DFT results

At the GGA-PBE level, TiSiC2 (P6_3mc, No. 186) (on the lattice of HfSiC2) shows a computed direct band gap of 1.238 eV.
At the HSE03 level, Pb2ZrSnO6 (P4mm, No. 99) shows a computed direct band gap of 3.654 eV.
In experiments on LuPO4 (I41/amd), the band gap is 8.27 eV (approximate value). According to PBE+D3(BJ), LuPO4 (P6_222, No. 180) has a computed direct band gap of 5.548 eV.
At the optB88-vdW level, LaLuAl2O6 (P4/mmm, No. 123) (at 7.5 GPa) shows a computed direct band gap of 3.699 eV.
At the GGA-PBEsol level, smithsonite (ZnCO3) (+0.8% biaxial strain in the (0001) plane) shows a computed direct band gap of 4.607 eV.
At the HSE06@PBE level, ordered Sn0.5Ge0.5O2 (Cmmm, No. 65) (+2.4% uniaxial strain along [010], other dimensions held) shows a computed direct band gap of 2.613 eV.
At the PBE0 level, ordered SnS0.25Se0.25Te0.5 (P2/m, No. 10) (+3% biaxial strain in the (001) plane, other dimensions held) shows a computed direct band gap of 0.663 eV.
According to LDA, PbSnSeTe (R3m, No. 160) (-3.6% biaxial strain in the (0001) plane, other dimensions held) (remark: doubtful: the gap is so narrow that the bands may be crossed or inverted) has a computed direct band gap of 0.395 eV.
At the GW (G0W0@PBE) level, K4SnS4 (P-43m, No. 215) shows a computed direct band gap of 3.498 eV.
At the HSE03 level, Na2S (Pnma, No. 62) shows a computed direct band gap of 3.038 eV.
At the GW (G0W0@PBE) level, ordered WS0.75Se1.25 (Pm, No. 6) (+2.4% shear strain between [010] and [001]) shows a computed direct band gap of 1.498 eV.
At the PBE+U level, an atomically thin sheet of ordered W0.5Mo0.5Se2 shows a computed direct band gap of 1.330 eV.
According to r²SCAN, NaCdSb (Pnma) has a computed direct band gap of 0.439 eV.
According to GW (G0W0@PBE), CsCl-type CsF (Pm-3m, No. 221) has a computed direct band gap of 8.846 eV.
According to PBE+D3, ordered Ga0.5Al0.5P0.875As0.125 (P3m1, No. 156) (+0.5% uniaxial strain along [0001]) has a computed direct band gap of 1.312 eV.
According to r2SCAN0, In2GaP3 (I-4m2, No. 119) has a computed direct band gap of 2.307 eV.
At the GGA-PBE level, La2YLuO6 (P3m1, No. 156) (-0.75% biaxial strain in the (0001) plane) shows a computed direct band gap of 4.261 eV.
In the lab, BN (hexagonal (h-BN), P63/mmc) shows a smallest direct gap of 6.45 eV (film, doped, 300 K, photocurrent excitation spectroscopy). According to LDA, BN (P-6m2) has a computed direct band gap of 4.322 eV.
At the GW (G0W0@PBE) level, AgBF4 (Cmcm, No. 63) shows a computed direct band gap of 7.205 eV.
According to vdW-DF-cx, WMo3S8 (Imm2) (+3% biaxial strain in the (010) plane) has a computed direct band gap of 1.053 eV.
In the lab, LiNbO3 (R3c) at ambient pressure shows a smallest direct gap of 4.12 eV (optical absorption). According to HSE06@PBE, paraelectric LiNbO3 (at 10 GPa) has a computed direct band gap of 4.734 eV.
At the PW91 level, K2Se (Fm-3m, No. 225) (on the lattice of K2S) shows a computed direct band gap of 2.932 eV.
At the GGA-PBEsol level, an atomically thin sheet of SnSSe shows a computed direct band gap of 1.358 eV.
According to HSE06@PBE, Ga5AlP5As (Cm) (+1% biaxial strain in the (001) plane, other dimensions held) has a computed direct band gap of 1.656 eV.